Computed values

According to DSH, the aluminum zirconium oxide Al₂ZrO₅ (space group Cmcm, No. 63) has a calculated Eg of 8.2 eV. At the TASK level, the Zr-Co-Bi compound ZrCoBi (space group F4̄3m, No. 216) shows a calculated Eg of 1.3 eV. According to hybrid DFT (HSE06), the Hf-Ti-V-Mn compound HfTi₂V₆Mn₃ (space group Immm, No. 71) ((001) biaxial strain, ε = -3.6%) has a calculated Eg of 0.0 eV. According to DFT (PBEsol), beta-molybdenum monoboride ((100) in-plane biaxial strain of +3.6%, no out-of-plane cell relaxation) has a calculated Eg of 0.0 eV. In the lab, unstrained MoB (β, Cmcm) shows a band gap of 0 eV (metallic, no gap). At the hybrid DFT (HSE06) level, Sb₂GeO₅ (space group Cmc2₁, No. 36) shows a calculated Eg of 3.6 eV. According to MVS, the Li-Ta-Pt-Zn compound LiTaPtZn (space group F4̄3m, No. 216) has a calculated Eg of 1.2 eV. According to DD-r2SCANH, the sodium lanthanum hafnium oxide NaLaHf₂O₆ (space group R3, No. 146) has a calculated Eg of 6.9 eV. According to HSE06+D3(BJ), WMoS₂Se₂ (space group Cm, No. 8) has a calculated Eg of 1.2 eV. As measured, WMoS2Se2 (alloy, P63/mmc) has an optical gap of 1.74 eV (nanostructure, UV-Vis absorbance). According to hybrid DFT (HSE06), alpha′-InAg₃ (space group Pm3̄m, No. 221) (under uniaxial strain of -0.5% in the [111] direction) has a calculated Eg of 0.0 eV. According to SCAN0, the barium lithium silver phosphide Ba₄Li₃AgP₄ (space group Imm2, No. 44) has a calculated Eg of 2.3 eV. According to DD-RSH-CAM, Ag₂Y₂Ba₂SeS₅ (space group Cm, No. 8) has a calculated Eg of 2.4 eV. At the DFT (PBEsol) level, the La-Ag-Al compound La₂AgAl₇ (space group P4mm, No. 99) shows a calculated Eg of 0.0 eV. According to hybrid DFT (HSE06), Cu₂SrSiS₄ (space group I4̄2m, No. 121) has a calculated Eg of 2.6 eV. In experiments on Cu2SrSiS4 (P3121), the band gap is 3.04 eV (powder, 295 K, diffuse reflectance). According to vdW-DF3-opt2, TlWOBr₄ (space group C2/m, No. 12) has a calculated Eg of 0.0 eV. According to RS-DDH, AlNaCs₂Br₃F₃ (space group Fmm2, No. 42) has a calculated Eg of 6.9 eV. According to DFT (r2SCAN), PbSbO2I (space group I4mm) has a calculated Eg of 1.7 eV. In the lab, PbSbO2I (alloy, I4/mmm) shows a band gap of 2.48 eV (UV/Vis diffuse reflectance). According to DD-r2SCANH+SOC, the cadmium zinc selenide Cd₂Zn₃Se₅ (space group R3m, No. 160) has a calculated Eg of 2.0 eV. According to DFT-LDA, the Sr-Zn compound SrZn₂ (space group P4/nmm, No. 129) has a calculated Eg of 0.0 eV. At the MS2 level, the V-Pd compound V₃Pd (space group Cmmm, No. 65) shows a calculated Eg of 0.0 eV. Measurements on V3Pd (A15, Pm-3n) find a band gap of 0 eV (a metal, no gap). At the HISS level, Ga2AlIn2N5 (space group R3m) shows a calculated Eg of 2.3 eV. According to DFT (r2SCAN), MgK₂GeO₄ (space group I4̄, No. 82) has a calculated Eg of 4.4 eV. According to hybrid DFT (HSE06), GdTeF (space group P4/nmm, No. 129) has a calculated Eg of 0.9 eV. At the hybrid DFT (HSE06) level, ZrTiPd (space group P4/nmm) (+1.6% biaxial strain in the (001) plane) shows a calculated Eg of 0.0 eV. According to SOGGA, HgTl2PbCl4 (space group C2/m) has a calculated Eg of 1.5 eV. According to DFT (r2SCAN), the Mo-Ru compound Mo₃Ru (space group P4/mmm, No. 123) (using the Ta₃Ru cell parameters) has a calculated Eg of 0.0 eV. In the lab, unstrained Mo3Ru (phase not stated) shows a band gap of 0 eV (a metal, no gap). According to DD-RSH-CAM, sulvanite-type Cu3VTe4 (space group P-43m) (remark: doubtful: the step to a band edge, which was taken from another method's bands, may not hold here) has a calculated Eg of 1.3 eV. According to optB88-vdW, the Pd-In compound Pd₂In₃ (space group P3̄m1, No. 164) has a calculated Eg of 0.0 eV. At the DFT-LDA level, Cu₂NaKTeSe (space group C2/m, No. 12) (remark: doubtful: the gap is so narrow that the bands may be crossed or inverted) shows a calculated Eg of 0.1 eV. According to hybrid DFT (HSE06), Al2B3N5 (space group I-4m2) (at 8 GPa) has a calculated Eg of 3.7 eV. According to hybrid DFT (HSE06), K₄ICl₇ (space group P1, No. 1) has a calculated Eg of 2.9 eV. At the hybrid DFT (HSE06) level, aluminum niobate (space group F4̄3m, No. 216) (at 6 GPa) shows a calculated Eg of 6.6 eV. According to DFT (PBEsol), the Mo-Ru-Ni compound MoRuNi₂ (space group I4̄m2, No. 119) has a calculated Eg of 0.0 eV.